Calculated properties

## ε-HfH2 (space group I4/mmm), +0.8% biaxial strain in the (001) plane
DFT (PBEsol) results
volume: 9 Å³/atom
experiment: unstrained HfH2 (I4/mmm): volume 8.79 Å³/atom (diffraction)

## Sc4Bi3Sb (space group Pm-3m)
DFT (PBEsol) results
volume: 26 Å³/atom